crystal & symmetry & case & lab value & functional & result \\
\hline
Sr3Sc2O5Te & P4/mmm, #123 & - & - & SevenNet-l3i5 (machine-learned potential) & shear modulus (Hill average) 35.89 GPa; Young's modulus (Hill average) 93.63 GPa; elastic constant C11 145.8 GPa; elastic constant C12 92.76 GPa; elastic constant C13 46.15 GPa; elastic constant C33 95.08 GPa \\
LiRh2In & Fm-3m, #225 & - & - & HSE06 & volume 14.7 Å³/atom \\
CsRb5Au2Br4 & C2/m, #12 & under biaxial strain of -1.5% in the (001) plane & - & r2SCAN & lattice constant a 8.431 Å; lattice constant b 14.69 Å; lattice constant c 8.680 Å; density 4.157 g/cm³; mean distance to the nearest neighbour 3.433 Å; shortest distance from Rb to its first shell of neighbours 3.410 Å \\
V4SnN2O & P-6m2, #187 & - & - & PBEsol & bulk modulus 204 GPa \\
BeCdSe2 & Pmn21, #31 & - & - & HISS+SOC & calculated band gap 2.82 eV \\
CuInBi & P63mc & - & - & PET-OMat-S (machine-learned potential) & energy of formation 0.10 eV/atom \\
MoRu2Ni & P-6m2, #187 & at 1.5 GPa & - & WC & density of states within about 0.2 eV of the Fermi level 1.320 states/eV per atom; mean Fermi velocity 3.083 10⁵ m/s \\
Sn2PtS2Se4 & P3m1, #156 & - & - & r²SCAN+rVV10 & volume 23.5 Å³/atom \\
MgFeO2 & P4/mmm, #123 & - & - & PBEsol & bulk modulus 172 GPa \\
BaAg2VS4 & I222, #23 & - & - & MACE-MPA-0 (machine-learned potential) & volume 24.5 Å³/atom \\
Rb3TaSe2Po2 & Fmm2, #42 & - & - & PBEsol & lattice constant a 11.37 Å; lattice constant b 12.76 Å; lattice constant c 8.838 Å; density 5.249 g/cm³; mean distance to the nearest neighbour 2.848 Å \\
tantalum trialuminide (TaAl3) & Pm-3m, #221 & - & TaAl3 (I4/mmm): volume = 15.75 Å³/atom (293 K, diffraction) & HSE06 & volume 15.7 Å³/atom \\
zinc molybdate (ZnMoO4) & P2/c, #13 & +3% uniaxial deformation along [001] & - & MACE-MPA-0 (machine-learned potential) & lowest optical phonon at the zone centre (negative if imaginary) 72.94 cm⁻¹ \\
Mg4HgZnO6 & C2/m, #12 & - & - & PBEsol & volume 10.3 Å³/atom \\
In3PAsSb & C2221, #20 & - & - & r2SCAN & calculated smallest direct gap 0.256 eV \\
rutile vanadium dioxide & P42/mnm, #136 & - & - & r²SCAN+SOC & net moment 0.33 μB/atom \\